formula	symmetry	system	functional	remark	result	measured
BaNCSI	#11	-	revPBE	-	electron effective mass 1.18 electron masses	-
PtPdGeSi(010)	#11	slab thickness = 3.6 Å	DFT-LDA	doubtful: it includes the strain energy of another functional's geometry	surface energy 1.47 J/m²	-
SrCO3	Pnma	-	GGA-PBE	-	volume 14.9 Å³ per atom	volume 12.95 Å³/atom (diffraction)
Rb₂TeBrCl₅	#107	-	r2SCAN meta-GGA	-	mean electronic relative permittivity 3.258; long-wavelength refractive index (mean over directions) 1.805	-